* hexagonal indium nitride, under biaxial strain of +0.75% in the (0001) plane: DFT-PBEsol (remark: without LO-TO splitting) highest Γ-point phonon frequency 553 cm-1; vs measured: InN (F-43m): highest zone-centre phonon 457 cm⁻¹ (film, Raman scattering)
* NaCl-type yttrium monoselenide: DFT (r2SCAN) theoretical density 5.838 g/cm3, mean nearest-neighbour distance 2.879 Å, lattice constant a 5.759 Å, mean bond length between the Se site and its 6 nearest neighbours 2.879 Å; vs measured: a = 5.703 Å (rock-salt)
* Cs2PdAgF6 (Fm-3m): PET-MAD-S 1.6 (machine-learned potential) (remark: without LO-TO splitting) highest Γ-point phonon frequency 423 cm-1
* calcium magnesium chloride CaMgCl<sub>4</sub> (C2/m, no. 12), +1% [010] uniaxial strain: PET-OMAD-S+D3(BJ) (machine-learned potential) cell volume per atom 23 Å3/atom
* FeCo<sub>2</sub>Ni<sub>4</sub>Au intermetallic (Pmm2, no. 25): EAM (force field) cell volume per atom 12 Å3/atom
* Ga<sub>3</sub>AlP<sub>2</sub>As<sub>2</sub> (Pmm2, no. 25), under uniaxial strain of +2% in the [001] direction, other dimensions fixed: DFT-PBEsol calculated bandgap energy 0.9 eV
* Hf2W3N5 (P-6m2): PET-OMat-S (machine-learned potential) bulk modulus 306 GPa
* strontium scandium niobium oxide SrSc<sub>2</sub>NbO<sub>6</sub> (Pmc2<sub>1</sub>, no. 26): DFT-PBEsol formation energy per atom -3.1 eV atom⁻¹
* Li2Ag3F6 (C2/m): SevenNet-0 (machine-learned potential) cell volume per atom 13 Å3/atom
* L10 PdHg: DFT (r2SCAN) N(E) within ~0.2 eV of E<sub>F</sub> 0.254 states/eV per atom, average electron speed at the Fermi level 10.01 10⁵ m/s
* BaCaZr2O6 (P4/mmm): RPBE calculated minimum vertical band gap 3.584 eV
* tetragonal lanthanum dicarbide: DFT-PBEsol theoretical density 5.471 g/cm3, mean nearest-neighbour distance 1.735 Å, lattice constant a 3.892 Å, cell length c 6.528 Å, mean bond length between the La site and its 10 nearest neighbours 2.785 Å; vs measured: density 5.29 g/cm³ (tetragonal, 298 K), a = 3.93, c = 6.56 Å (C11)
* hafnium molybdenum titanium oxide HfMoTi<sub>2</sub>O<sub>8</sub> (Pmmm, no. 47): DFT (r2SCAN) cell volume per atom 11 Å3/atom
* ordered Ta<sub>0.2</sub>Nb<sub>0.8</sub>C (R-3m, no. 166), under biaxial strain of +1.5% in the (0001) plane: DFT-PBE energy difference ΔE with respect to the unstrained lattice 8.787 meV per atom, mean biaxial stress (tension positive) 8.344 GPa
* ordered AlP<sub>0.5</sub>As<sub>0.5</sub> (F-43m, no. 216): TPSS (remark: doubtful: it includes the strain energy of another functional's geometry) formation energy per atom -0.6 eV atom⁻¹
* ordered Ge<sub>0.125</sub>Si<sub>0.875</sub>C (P3m1, no. 156): DFT-PBEsol hole effective mass (harmonic mean over directions) 0.619 m0
* ordered CdSe<sub>0.5</sub>Te<sub>0.5</sub> (R3m, no. 160): SevenNet-0 (machine-learned potential) θ<sub>D</sub> from elastic constants 138.7 K
* zinc-blende ZnS (F-43m): WC cell volume per atom 20 Å3/atom; vs measured: volume 20.51 Å³/atom (diffraction)
* tin phosphide Sn<sub>2</sub>P (I4<sub>1</sub>/amd, no. 141), under biaxial strain of +0.75% in the (001) plane: PET-MAD-S 1.6 (machine-learned potential) cell volume per atom 24 Å3/atom
* titanium molybdenum nitride TiMoN (I4<sub>1</sub>md, no. 109), -1.2% [100] uniaxial strain: DFT-PBEsol cell volume per atom 12 Å3/atom
* ordered AlSb<sub>0.25</sub>As<sub>0.75</sub> (P-43m, no. 215), using the Ga<sub>4</sub>SbAs<sub>3</sub> cell parameters: GFN1-xTB (tight binding) bulk modulus 36 GPa
* RuCo<sub>4</sub>Ni<sub>2</sub> intermetallic (Cm, no. 8), under biaxial strain of -0.8% in the (010) plane: DFT-PBEsol N(E) within ~0.2 eV of E<sub>F</sub> 1.336 states/eV per atom, spin polarization ratio near the Fermi energy -26.55 %, highest spin magnetic moment among all atomic sites 1.542 μ_B, energy difference ΔE with respect to the unstrained lattice 2.078 meV per atom, mean biaxial stress (tension positive) -3.530 GPa
* SnZnTe2 (R-3m), at 3 GPa: DFT-PBEsol N(E) within ~0.2 eV of E<sub>F</sub> 0.323 states/eV per atom, average electron speed at the Fermi level 8.634 10⁵ m/s
* theta-alumina: DFT-PBEsol lowest zone-centre optic mode frequency (negative when imaginary) 185.7 cm-1, relative permittivity ε<sub>r</sub> (electronic contribution, averaged over directions) 3.191; vs measured: Al2O3 (sapphire, R-3c): electronic permittivity 3.071 (single crystal, extrapolated from visible refractive index, refractive index dispersion)